Computed values

crystal; symmetry; case; functional; remark; result; experiment
Al2HfPd; P4/mmm; -; SevenNet-0 (machine-learned potential); -; ΔHf -0.6 eV atom⁻¹; -
ReTi2V9; Cmmm; -; PET-OMat-S (machine-learned potential); -; "Voigt–Reuss–Hill shear modulus 22.02 GPa; polycrystalline Young's modulus (Hill) 63.18 GPa; ω_max(Γ) of the simulation cell 262.9 1/cm; formation energy referenced to the P4/mmm phases of V3Re and V3Ti -3.371 meV per atom; Poisson's ratio from the Hill-averaged bulk and shear moduli 0.435; polycrystalline longitudinal sound velocity 5.119 km s⁻¹"; -
Co2In3; P-3m1; -; PBEsol; -; "electronic DOS in a window of about ±0.2 eV centered on the Fermi energy 0.935 states/eV per atom; spin polarisation of the electronic states near the Fermi level -23.57 %; Voigt–Reuss–Hill shear modulus 55.19 GPa; polycrystalline Young's modulus (Hill) 142.8 GPa; single-crystal elastic constant C11 182.3 GPa; single-crystal elastic constant C12 91.91 GPa"; -
SrMgAu2; P4/mmm; -; r2SCAN; -; "D_calc 9.321 g/cm^3; average nearest-neighbor distance 2.978 angstrom; unit-cell parameter a 3.567 angstrom; lattice parameter c 7.085 angstrom; mean Sr-site bond distance (CN = 14) 3.405 angstrom"; -
F; Cmce; at 3 GPa; LDA; without LO-TO splitting; top zone-centre optical mode 948 1/cm; -
Mo6N; P-31m; -; r2SCAN; -; "D_calc 9.778 g/cm^3; average nearest-neighbor distance 2.086 angstrom; unit-cell parameter a 4.975 angstrom; lattice parameter c 4.673 angstrom; mean first-shell distance ⟨R⟩ for the Mo site 2.086 angstrom"; -
GaMnV; I4mm; +1.5% uniaxial deformation along [001]; LAK; -; "electronic DOS in a window of about ±0.2 eV centered on the Fermi energy 0.924 states/eV per atom; mean carrier speed at the Fermi energy 2.549 10⁵ m/s; E(ε) − E(0) 1.362 meV per atom; axial stress under uniaxial loading (tensile positive) 2.603 GPa"; -
BaPb2N2; P-3m1; -; PET-OMAD-S (machine-learned potential); without LO-TO splitting; top zone-centre optical mode 464 1/cm; -
AlS3Si; P-31m; constrained to the InSiS3 lattice; HSE06+D3; -; computed electronic band gap 2.7 eV; -
GaSb; Fm-3m; -; PBEsol; -; B0 65 GPa; GaSb (zincblende, F-43m): bulk modulus = 56 GPa
MgPd2SrZn2; P-3m1; -; PET-OMat-S (machine-learned potential); -; ΔHf -0.5 eV atom⁻¹; -
Mg4SeTe3; Cmmm; -; HSE06; -; computed lowest direct bandgap 1.065 eV; -
AgAl2PdTi2; P-6m2; -; SCAN+rVV10; -; atomic volume 15 Å3/atom; -
AsGa3N4; R3m; -; r2SCAN; -; atomic volume 13 Å3/atom; -
F6HfSr; R-3m; -; LDA; doubtful: it includes the strain energy of another functional's geometry; energy relative to the Fm-3m phase 17.16 meV per atom; -
PtSi4C4Sn; P3m1; +1.5% biaxial strain in the (11-20) plane, other dimensions held; HSE12s+SOC; -; computed electronic band gap 0.0 eV; -
Fe2NiW; P4/mmm; at 5 GPa; EAM (force field); doubtful: it relaxed to a cell whose proportions differ from the given one's by over 8%; atomic volume 12 Å3/atom; -
AlIn2NP2; I-4m2; -; SCAN+rVV10; -; atomic volume 20 Å3/atom; -
HfSe6Sn2; R-3; +2.4% uniaxial deformation along [11-20]; rev-vdW-DF2; -; computed electronic band gap 0.0 eV; -
Ge6SiSn; P3m1; -; PET-MAD-S 1.6 (machine-learned potential); -; "direction-averaged lattice contribution to the thermal conductivity at 300 K 26.11 W/mK; 300 K lattice thermal conductivity (LTC) transverse to the c axis 29.71 W/mK; κL along the c axis at 300 K 18.91 W/mK; mean phonon thermal conductivity κph at 300 K, excluding phonon-isotope scattering 28.89 W/mK"; -
F6PTl; R-3m; -; PBEsol; doubtful: two programs disagree under PBEsol; atomic volume 15 Å3/atom; F6PTl (Pa-3): volume = 15.64 Å³/atom (diffraction)
KNa2O8V; I-42m; -; PBEsol; -; effective mass of electrons 2.43 mₑ; -
Cs3Li2P2Rb; Pm; -3% uniaxial deformation along [100]; r2SCAN; -; atomic volume 34 Å3/atom; -
AsMgSb; I2_12_12_1; -; HSE12s; -; B0 35 GPa; -